NiAl2 in P-3m1, -2.4% uniaxial strain along [0001], other dimensions held; DFT (r2SCAN) (remark: doubtful); mean magnitude of the group velocity on the Fermi surface: 6.303 10⁵ m/s
Al2Ir in P4/mmm; SCAN (remark: doubtful); mean magnitude of the group velocity on the Fermi surface: 8.975 10⁵ m/s
tetragonal Ca-Hg-Sn compound CaHgSn2 in No. 123; optB88-vdW (remark: doubtful); mean magnitude of the group velocity on the Fermi surface: 6.821 10⁵ m/s
hexagonal zirconium titanium silicide (ZrTiSi2) in No. 187; DFT (LDA) (remark: doubtful); mean magnitude of the group velocity on the Fermi surface: 3.905 10⁵ m/s
3C-Ag; DFT (PBEsol); mean magnitude of the group velocity on the Fermi surface: 14.14 10⁵ m/s; arithmetic mean of the Voigt and Reuss shear moduli: 35.65 GPa; E_Hill: 97.27 GPa; C11: 144.6 GPa; C12: 106.7 GPa; C44: 54.34 GPa [lab value: shear modulus = 30.3 GPa (293 K, isotropic aggregate), Young's modulus = 83 GPa (bulk reference value), C11 = 124 GPa (single crystal, 300 K), C12 = 92 GPa (fcc), C44 = 46.12 GPa (single crystal, 293 K, adiabatic)]
auricupride (AuCu3), on the lattice of PdCu3; PW91 (remark: doubtful); mean magnitude of the group velocity on the Fermi surface: 8.673 10⁵ m/s
AgCuO2 in C2/m, -3% biaxial strain in the (001) plane; DFT (PBE); mean magnitude of the group velocity on the Fermi surface: 1.915 10⁵ m/s; E(ε) − E(0): 9.644 meV/atom
trigonal gold copper tin antimonide (AuCuSnSb) in No. 156, on the lattice of AuCuSnBi; DFT (PBE) (remark: doubtful); mean magnitude of the group velocity on the Fermi surface: 7.410 10⁵ m/s